HSE run on PdPt2As2 (R-3m), on the lattice of PdPt2Sb2 finished: calculated E_gap = 0.00 eV
M06-SX run on ordered Cd₀.₆Mg₀.₄Se₀.₂Te₀.₈ (#119) finished: calculated E_gap = 2.00 eV
GGA-PBEsol run on YSc₂AlN₄ (#65), under biaxial strain of +1.2% in the (010) plane finished: calculated E_gap = 0.16 eV
HSE run on KInSTe (Cc) finished: calculated E_gap = 2.51 eV
HSE run on ordered Sr₁.₅Ca₀.₅NF (#166) finished: calculated E_gap = 2.51 eV
LDA run on K₂BiOF₅ (#107) finished: calculated E_gap = 2.07 eV
r2SCAN+rVV10 run on Hf₂FeCu (#225) finished: calculated E_gap = 0.00 eV
PBEsol+D3(BJ) run on InGaS₃ (#36) finished: calculated E_gap = 1.65 eV; vs observed: InGaS3 (P61): band gap = 2.73 eV (imaging spectroscopic ellipsometry)
HSE run on AlSnO₃ (#162) finished: calculated E_gap = 3.47 eV
r²SCAN run on AgRhPbS₄ (#74) finished: calculated E_gap = 0.35 eV
LDA run on LaYTl2S4 (P2/m), +2.4% biaxial strain in the (001) plane finished: calculated E_gap = 1.57 eV
HSEsol run on AgSn₂ (#194), at the lattice parameters of AgIn₂ finished: calculated E_gap = 0.00 eV
TASK run on wurtzite SiGe (P63mc), at 1.5 GPa finished: calculated E_gap = 1.00 eV; vs observed: Si0.5Ge0.5 (alloy, amorphous): optical gap = 1.43 eV (film, hydrogenated a-Si,Ge:H, about 50 at.% Ge, magnetron sputtered, Tauc plot)
HSE run on CeNiO₃ (#167) (remark: not the ground state; doubtful) finished: calculated E_gap = 0.00 eV
HSE03 run on zinc fluorosilicate (ZnSiF₆) (#148) finished: calculated E_gap = 8.22 eV
r²SCAN run on SrCuGa (P63/mmc) finished: calculated E_gap = 0.00 eV
r²SCAN run on ordered Cd₀.₂₅Zn₀.₇₅Se (#25) finished: calculated E_gap = 1.54 eV; vs observed: Cd0.25Zn0.75Se (alloy, F-43m): band gap = 2.46 eV (film, 15 K, photoluminescence)
HISS run on La₂Al₃Ge (#25) finished: calculated E_gap = 0.00 eV
TPSS run on Cs2GeCl2I2 (I4/mmm), on the lattice of Cs2SnCl2I2 finished: calculated E_gap = 1.90 eV
GGA-PBEsol run on La2Rh4ZnGe3 (P-4m2) finished: calculated E_gap = 0.00 eV
r²SCAN run on zinc-blende InP (F-43m), +5.4% shear strain between [001] and [110] finished: calculated E_gap = 0.81 eV; vs observed: unstrained InP (F-43m): band gap = 1.3 eV (300 K)
LAK run on Pb2Cd2S3Se (R-3m) finished: calculated E_gap = 1.18 eV
r²SCAN run on ordered Mg₀.₂₅Hg₀.₇₅S₀.₅Se₀.₅ (#42) finished: calculated E_gap = 0.49 eV
MS0 run on AgCu₂AsTe₄ (#121) finished: calculated E_gap = 0.00 eV